Calculated properties

GeAsSe in Pnna, +4.5% uniaxial strain along [100]
functional: PET-MAD-S 1.6+D3(BJ) (machine-learned potential)
volume: 26.0 Å³ per atom
measured: unstrained GeAsSe (Pnna): volume 24.94 Å³/atom (diffraction)

InScGe$_{2}$O$_{7}$ in C2/m, C2 chemical order, 67% hetero-pairs
functional: HSE06
volume: 12.7 Å³ per atom

HfPtSe$_{4}$ in P1
functional: rev-vdW-DF2
volume: 23.6 Å³ per atom

InGa$_{6}$As$_{7}$ in R3
functional: r²SCAN
volume: 23.5 Å³ per atom

Cu3Au-type TiPt$_{3}$, -1% axial strain in the [001] direction
functional: TPSS
volume: 15.1 Å³ per atom
measured: unstrained TiPt3 (Pm-3m): volume 14.80 Å³/atom (diffraction)

PbF4 in I-43m, at 2 GPa
functional: CHGNet 0.3.0+D3(BJ) (machine-learned potential)
volume: 13.5 Å³ per atom
measured: PbF4 (I4/mmm) at ambient pressure: volume 14.48 Å³/atom (diffraction)

Ti$_{3}$Pd$_{5}$ in P4/mmm
functional: r²SCAN+SOC
volume: 15.3 Å³ per atom

Au3Ga in Immm
functional: GGA-PBEsol
volume: 17.0 Å³ per atom

Sr$_{2}$FeNbO$_{6}$ in C2/m
functional: BLYP
remark: not the ground state
volume: 13.3 Å³ per atom

AlHf$_{2}$NbO$_{8}$ in I$\bar{4}$m2, (001) biaxial strain, ε = -2.4%
functional: GGA-PBEsol
volume: 11.7 Å³ per atom

PtTe$_{2}$ in P$\bar{3}$m1, (0001) biaxial strain, ε = -2%
functional: PET-OMat-S (machine-learned potential)
volume: 25.9 Å³ per atom
measured: unstrained PtTe2 (P-3m1): volume 24.43 Å³/atom (diffraction)

C$_{18}$H$_{14}$N$_{2}$S$_{4}$ in P2$_{1}$/c
functional: rVV10
volume: 11.0 Å³ per atom
measured: volume 11.28 Å³/atom (295 K, diffraction)

Hf$_{3}$Ta$_{2}$N$_{5}$ in C2/m, (001) biaxial strain, ε = +3.6%
functional: r²SCAN
volume: 11.7 Å³ per atom

K$_{2}$AuCuSe$_{2}$ in C2/m, (010) biaxial strain, ε = +1.5%
functional: GGA-PBEsol
volume: 31.4 Å³ per atom

cubic SnTiO$_{3}$, initial space group: Pm-3m
functional: GGA-PBEsol
volume: 11.9 Å³ per atom

hexagonal TaSi$_{2}$
functional: MS0
volume: 14.3 Å³ per atom
measured: volume 14.47 Å³/atom (diffraction)